{"formula": "Pb₃Hg₃Ho₂", "sg": "No. 47", "xc": "r²SCAN", "plasma energy in r2SCAN [eV]": 5.78, "resistivity at 300 K of a square wire 8 nm wide in r2SCAN [μΩ cm]": 43.5, "phonon-limited resistivity at 77 K by Ziman's formula in r2SCAN [μΩ cm]": 6.99, "Drude lifetime of the electrons at 300 K [fs]": 4.94, "rise of the phonon-limited resistivity with temperature at 300 K in r2SCAN [% per K]": 0.337, "ratio of the highest to the lowest resistivity by direction in r2SCAN": 1.09}
{"formula": "TlNb6Se8", "sg": "P-3", "xc": "r²SCAN", "plasma energy in r2SCAN [eV]": 2.22, "resistivity at 300 K of a square wire 8 nm wide in r2SCAN [μΩ cm]": 95.2, "phonon-limited resistivity at 77 K by Ziman's formula in r2SCAN [μΩ cm]": 56.82, "Drude lifetime of the electrons at 300 K in r2SCAN [fs]": 3.7, "rise of the phonon-limited resistivity with temperature at 300 K in r2SCAN [% per K]": 0.345, "ratio of the highest to the lowest resistivity by direction in r2SCAN": 63.97}
{"formula": "Pt₅Pd₂Mg", "sg": "No. 139", "xc": "the bands' velocities (r2SCAN, with PBEsol's spin-orbit correction)", "plasma energy in r2SCAN [eV]": 4.06}
{"formula": "GaSc₄S₃", "sg": "No. 139", "xc": "r²SCAN", "plasma energy in r2SCAN [eV]": 3.39, "resistivity at 300 K of a square wire 8 nm wide in r2SCAN [μΩ cm]": 50.4, "phonon-limited resistivity at 77 K by Ziman's formula in r2SCAN [μΩ cm]": 2.33, "Drude lifetime of the electrons at 300 K in r2SCAN [fs]": 18.1, "rise of the phonon-limited resistivity with temperature at 300 K [% per K]": 0.391, "ratio of the highest to the lowest resistivity by direction in r2SCAN": 1.03}
{"formula": "Y2AuTe", "sg": "Cmcm", "xc": "the bands' velocities (r2SCAN, with PBEsol's spin-orbit correction)", "plasma energy in r2SCAN [eV]": 2.46}
{"formula": "Zn₅Sr", "sg": "No. 62", "xc": "r²SCAN", "plasma energy in r2SCAN [eV]": 3.81, "resistivity at 300 K of a square wire 8 nm wide in r2SCAN [μΩ cm]": 56.0, "phonon-limited resistivity at 77 K by Ziman's formula in r2SCAN [μΩ cm]": 6.92, "Drude lifetime of the electrons at 300 K in r2SCAN [fs]": 9.1, "rise of the phonon-limited resistivity with temperature at 300 K in r2SCAN [% per K]": 0.351, "ratio of the highest to the lowest resistivity by direction in r2SCAN": 1.13}
{"formula": "Al₆Pd₅", "sg": "No. 71", "xc": "r²SCAN", "plasma energy in r2SCAN [eV]": 5.57, "resistivity at 300 K of a square wire 8 nm wide in r2SCAN [μΩ cm]": 25.6, "phonon-limited resistivity at 77 K by Ziman's formula in r2SCAN [μΩ cm]": 2.16, "Drude lifetime of the electrons at 300 K in r2SCAN [fs]": 11.6, "rise of the phonon-limited resistivity with temperature at 300 K [% per K]": 0.367, "ratio of the highest to the lowest resistivity by direction in r2SCAN": 1.44}
{"formula": "TlPd₅P", "sg": "No. 123", "xc": "r²SCAN", "plasma energy in r2SCAN [eV]": 3.28, "resistivity at 300 K of a square wire 8 nm wide in r2SCAN [μΩ cm]": 34.3, "phonon-limited resistivity at 77 K by Ziman's formula in r2SCAN [μΩ cm]": 2.50, "Drude lifetime of the electrons at 300 K in r2SCAN [fs]": 32.8, "rise of the phonon-limited resistivity with temperature at 300 K in r2SCAN [% per K]": 0.358, "ratio of the highest to the lowest resistivity by direction": 1.65}
{"formula": "B2 IrSc", "xc": "r²SCAN", "plasma energy in r2SCAN [eV]": 3.55, "resistivity at 300 K of a square wire 8 nm wide in r2SCAN [μΩ cm]": 30.6, "phonon-limited resistivity at 77 K by Ziman's formula in r2SCAN [μΩ cm]": 0.50, "Drude lifetime of the electrons at 300 K in r2SCAN [fs]": 121.5, "rise of the phonon-limited resistivity with temperature at 300 K [% per K]": 0.371, "ratio of the highest to the lowest resistivity by direction in r2SCAN": 1.00}
{"formula": "Sn₄NaTe₅", "sg": "No. 71", "xc": "the bands' velocities (r2SCAN, with PBEsol's spin-orbit correction)", "plasma energy in r2SCAN [eV]": 2.74}
{"formula": "IrOsSc₂", "sg": "No. 225", "xc": "r²SCAN", "plasma energy in r2SCAN [eV]": 7.12, "resistivity at 300 K of a square wire 8 nm wide in r2SCAN [μΩ cm]": 9.1, "phonon-limited resistivity at 77 K by Ziman's formula in r2SCAN [μΩ cm]": 0.46, "Drude lifetime of the electrons at 300 K in r2SCAN [fs]": 29.4, "rise of the phonon-limited resistivity with temperature at 300 K [% per K]": 0.375, "ratio of the highest to the lowest resistivity by direction in r2SCAN": 1.00}
{"formula": "δ-hafnium mononitride", "measured": "HfN (Fm-3m): plasma energy = 8.01 eV (film, 295 K, Drude-Lorentz fit to published optical spectra)", "xc": "r²SCAN", "plasma energy in r2SCAN [eV]": 9.32, "resistivity at 300 K of a square wire 8 nm wide in r2SCAN [μΩ cm]": 21.9, "phonon-limited resistivity at 77 K by Ziman's formula in r2SCAN [μΩ cm]": 2.25, "Drude lifetime of the electrons at 300 K in r2SCAN [fs]": 3.6, "rise of the phonon-limited resistivity with temperature at 300 K in r2SCAN [% per K]": 0.399, "ratio of the highest to the lowest resistivity by direction": 1.00}
{"formula": "TaHf₂Si₂", "sg": "No. 127", "xc": "r²SCAN", "plasma energy in r2SCAN [eV]": 3.74, "resistivity at 300 K of a square wire 8 nm wide in r2SCAN [μΩ cm]": 41.3, "phonon-limited resistivity at 77 K by Ziman's formula in r2SCAN [μΩ cm]": 2.24, "Drude lifetime of the electrons at 300 K in r2SCAN [fs]": 22.4, "rise of the phonon-limited resistivity with temperature at 300 K in r2SCAN [% per K]": 0.377, "ratio of the highest to the lowest resistivity by direction": 1.18}
{"formula": "Sc₂SbSe", "sg": "No. 59", "xc": "the bands' velocities (r2SCAN, with PBEsol's spin-orbit correction)", "plasma energy in r2SCAN [eV]": 3.29}
{"formula": "Ta3Te2", "sg": "I4/mmm", "xc": "the bands' velocities (r2SCAN, with PBEsol's spin-orbit correction)", "plasma energy in r2SCAN [eV]": 3.90}
{"formula": "La2CuGa", "sg": "Pmmn", "xc": "r²SCAN", "plasma energy in r2SCAN [eV]": 2.27, "resistivity at 300 K of a square wire 8 nm wide in r2SCAN [μΩ cm]": 142.7, "phonon-limited resistivity at 77 K by Ziman's formula in r2SCAN [μΩ cm]": 27.93, "Drude lifetime of the electrons at 300 K in r2SCAN [fs]": 7.3, "rise of the phonon-limited resistivity with temperature at 300 K in r2SCAN [% per K]": 0.343, "ratio of the highest to the lowest resistivity by direction in r2SCAN": 1.31}